DFT results

Task: estimate the r2SCAN+U result for Cu<sub>2</sub>MnCl<sub>6</sub> in P2<sub>1</sub>/c.
Answer: volume 21.4 Å³/atom

Task: estimate the r2SCAN+U result for Sr<sub>3</sub>CoRu<sub>2</sub>O<sub>9</sub> in P-3m1.
Answer: volume 12.2 Å³/atom

Task: estimate the r2SCAN meta-GGA result for Y<sub>2</sub>GaGe<sub>2</sub> in P4/mbm.
Answer: volume 21.7 Å³/atom

Q: What does r2SCAN meta-GGA give for Sc<sub>2</sub>Mn<sub>4</sub>Fe<sub>3</sub>C<sub>3</sub> in C2/c?
A: The volume is 11.7 Å³/atom.

Task: estimate the r2SCAN+U result for ZnNiGe2O6 in C2/c.
Answer: volume 11.0 Å³/atom

Q: What does r2SCAN meta-GGA give for La<sub>2</sub>PtCu in Amm2?
A: The volume is 25.3 Å³/atom.

Q: What does r2SCAN meta-GGA give for YPdPt in Cmcm?
A: The volume is 18.9 Å³/atom.

Task: estimate the r2SCAN meta-GGA result for CaCd<sub>2</sub>P<sub>2</sub> in P-3m1.
Answer: volume 22.4 Å³/atom
Measurements on it find a volume of 22.28 Å³/atom (diffraction).

Task: estimate the r2SCAN meta-GGA result for La<sub>3</sub>PdZn in C2/m.
Answer: volume 27.5 Å³/atom

Task: estimate the r2SCAN+U result for Rb2InWF6 in Fm-3m.
Answer: volume 19.8 Å³/atom

Task: estimate the r2SCAN meta-GGA result for Ba<sub>2</sub>Rh<sub>3</sub> in Fdd2.
Answer: volume 24.5 Å³/atom

Q: What does r2SCAN meta-GGA give for SrAgGaGe<sub>2</sub> in I-4m2?
A: The volume is 21.6 Å³/atom.

Task: estimate the r2SCAN meta-GGA result for Ta<sub>4</sub>AlSiC<sub>2</sub> in P-6m2.
Answer: volume 14.0 Å³/atom

Q: What does r2SCAN meta-GGA give for Ba<sub>2</sub>PaZrO<sub>6</sub> in P4/mmm?
A: The volume is 16.5 Å³/atom.

Task: estimate the r2SCAN meta-GGA result for Np<sub>2</sub>AsH<sub>2</sub>Se in P-3m1.
Answer: volume 17.4 Å³/atom

Q: What does r2SCAN+rVV10 give for CsAuSnS<sub>3</sub> in C2/m?
A: The volume is 30.2 Å³/atom.

Q: What does r2SCAN meta-GGA give for Ir<sub>2</sub>InB<sub>2</sub> in Fddd?
A: The volume is 13.8 Å³/atom.

Q: What does r2SCAN meta-GGA give for TiTa2Te4 in C2/m?
A: The volume is 24.4 Å³/atom.

Q: What does r2SCAN meta-GGA give for Cs<sub>2</sub>Cu(SeO<sub>4</sub>)<sub>2</sub> in P-1?
A: The volume is 21.2 Å³/atom.

Task: estimate the r2SCAN meta-GGA result for InBO3 in Pnma.
Answer: volume 10.8 Å³/atom
Measurements on InBO3 (R-3c) find a volume of 10.36 Å³/atom (296 K, diffraction).

Task: estimate the r2SCAN meta-GGA result for Na<sub>2</sub>Cu<sub>7</sub>O<sub>2</sub>(SeO<sub>3</sub>)<sub>4</sub>Cl<sub>4</sub> in P-1.
Answer: volume 15.3 Å³/atom
In experiments on it, the volume is 15.14 Å³/atom (293 K, diffraction).

Q: What does r2SCAN meta-GGA give for Mn<sub>2</sub>Pt<sub>5</sub>Ga in Pbam?
A: The volume is 14.8 Å³/atom.

Task: estimate the r2SCAN meta-GGA result for Ca<sub>3</sub>CuAg<sub>3</sub> in C2/m.
Answer: volume 24.3 Å³/atom

Q: What does r2SCAN meta-GGA give for Ti2V4Al3 in C2/m?
A: The volume is 15.2 Å³/atom.